Calculated properties

## rhombohedral B2 Ga2 In1 N5 (R3m), 1.5 GPa
DFT (PBEsol) results
remark: without LO-TO splitting
highest Γ-point phonon frequency: 1231 cm^-1

## CuAl2AsTe2 (I-4m2)
DFT-LDA results
remark: without LO-TO splitting
highest Γ-point phonon frequency: 373 cm^-1

## cubic In1 Os2 Ta1 (Fm-3m)
hybrid DFT (HSE06) results
remark: without LO-TO splitting
highest Γ-point phonon frequency: 201 cm^-1

## rhombohedral Ag1 Cs3 K2 Sb2 (R-3m), -4.5% biaxial strain parallel to (0001)
hybrid DFT (HSE06) results
remark: without LO-TO splitting
highest Γ-point phonon frequency: 169 cm^-1

## rhombohedral Hf2 N1 Sn1 (R3m)
DFT (PBEsol) results
remark: without LO-TO splitting
highest Γ-point phonon frequency: 515 cm^-1

## cubic Co1 Mg1 (Pm-3m)
optPBE-vdW results
remark: without LO-TO splitting
highest Γ-point phonon frequency: 290 cm^-1

## tetragonal B1 Hg2 Li1 Se4 (I-4), +1.5% biaxial strain parallel to (001)
PET-MAD-S 1.6 (machine-learned potential) results
remark: without LO-TO splitting
highest Γ-point phonon frequency: 535 cm^-1

## cubic Al1 As1 O6 Sr2 (Fm-3m)
PET-MAD-S 1.6 (machine-learned potential) results
remark: without LO-TO splitting
highest Γ-point phonon frequency: 779 cm^-1

## hexagonal titanium diboride
DFT (PBEsol) results
remark: without LO-TO splitting
highest Γ-point phonon frequency: 901 cm^-1

## monoclinic Au1 Cl1 I2 Na4 (P2/m)
DFT (PBEsol) results
remark: without LO-TO splitting
highest Γ-point phonon frequency: 194 cm^-1

## post-perovskite calcium tin oxide
r²SCAN+D3(BJ)-ATM results
remark: without LO-TO splitting
highest Γ-point phonon frequency: 701 cm^-1

## tetragonal Cu1 In1 Sn2 (P4/mmm)
MACE-MPA-0 (machine-learned potential) results
remark: without LO-TO splitting
highest Γ-point phonon frequency: 121 cm^-1

## monoclinic Ag1 In1 O8 Te2 (C2/m)
hybrid DFT (HSE06) results
remark: without LO-TO splitting
highest Γ-point phonon frequency: 876 cm^-1

## rhombohedral ordered Cd0.8Hg0.2Se (R3m), 8 GPa
DFT (r2SCAN) results
remark: without LO-TO splitting
highest Γ-point phonon frequency: 228 cm^-1

## tetragonal ordered Cd0.5Hg0.5S (P-4m2), 2 GPa
hybrid DFT (HSE06) results
remark: without LO-TO splitting
highest Γ-point phonon frequency: 295 cm^-1

## orthorhombic ordered Ta0.5Nb0.5As0.5Sb0.5 (Pmm2)
DFT (r2SCAN) results
remark: without LO-TO splitting
highest Γ-point phonon frequency: 254 cm^-1

## tetragonal Au1 Mg3 Pt2 (P4/mmm), under biaxial strain of +1.5% in the (110) plane, other dimensions fixed
hybrid DFT (HSE06) results
remark: without LO-TO splitting
highest Γ-point phonon frequency: 302 cm^-1

## rhombohedral Al1 B6 N4 P3 (R3m), +1.5% biaxial strain parallel to (0001)
DFT (r2SCAN) results
remark: without LO-TO splitting
highest Γ-point phonon frequency: 1156 cm^-1

## rhombohedral Mg1 Sc2 Se1 (R-3m)
MACE-MPA-0 (machine-learned potential) results
remark: without LO-TO splitting
highest Γ-point phonon frequency: 251 cm^-1

## Cs2TlInCl4 (P2/m), on the lattice of Cs2TlInBr4
PET-OMat-S (machine-learned potential) results
remark: without LO-TO splitting
highest Γ-point phonon frequency: 116 cm^-1

## InGa3Sb4 (Pmm2)
PET-OMat-S (machine-learned potential) results
remark: without LO-TO splitting
highest Γ-point phonon frequency: 205 cm^-1

## tetragonal Ag1 Mg1 Sn2 Sr1 (I-4m2), uniaxial strain ∥ [001]: +1.5%
SevenNet-l3i5 (machine-learned potential) results
remark: without LO-TO splitting
highest Γ-point phonon frequency: 202 cm^-1

## YLaInSn (F-43m)
BEEF-vdW results
remark: without LO-TO splitting
highest Γ-point phonon frequency: 116 cm^-1

## monoclinic ordered KTe0.5Se1.5 (Cc), lattice fixed to that of K2TeS3
DFT (PBEsol) results
remark: without LO-TO splitting
highest Γ-point phonon frequency: 222 cm^-1

## orthorhombic As1 Mo1 P2 Ta2 (Amm2)
PET-MAD-S 1.6 (machine-learned potential) results
remark: without LO-TO splitting
highest Γ-point phonon frequency: 382 cm^-1

## Sn2SiGe3 (Cm)
DFT (r2SCAN) results
remark: without LO-TO splitting
highest Γ-point phonon frequency: 376 cm^-1

## tetragonal Al1 Ga2 N4 Y1 (I-4), lattice fixed to that of ScGa2AlN4
DFT (PBEsol) results
remark: without LO-TO splitting
highest Γ-point phonon frequency: 695 cm^-1

## trigonal Ba2 Cd1 F6 (P-3m1)
SevenNet-0+D3(BJ) (machine-learned potential) results
remark: without LO-TO splitting
highest Γ-point phonon frequency: 426 cm^-1

## Cd2SiO4 (I-42d), on the lattice of Zn2SiO4
DFT (PBEsol) results
remark: without LO-TO splitting
highest Γ-point phonon frequency: 1000 cm^-1

## rhombohedral La2O3 (lanthanum(III) oxide) (R-3)
DFT (r2SCAN) results
remark: without LO-TO splitting
highest Γ-point phonon frequency: 542 cm^-1
experimental value: La2O3 (P-3m1): highest zone-centre phonon = 408 cm⁻¹ (single crystal, Raman spectroscopy)

## orthorhombic Ni2 W1 (Immm)
SevenNet-0 (machine-learned potential) results
remark: without LO-TO splitting
highest Γ-point phonon frequency: 218 cm^-1

## delafossite AgAlO2 (R-3m)
r²SCAN+D4 results
remark: without LO-TO splitting
highest Γ-point phonon frequency: 720 cm^-1
experimental value: highest zone-centre phonon = 711 cm⁻¹ (3-layer polytype, powder, Raman)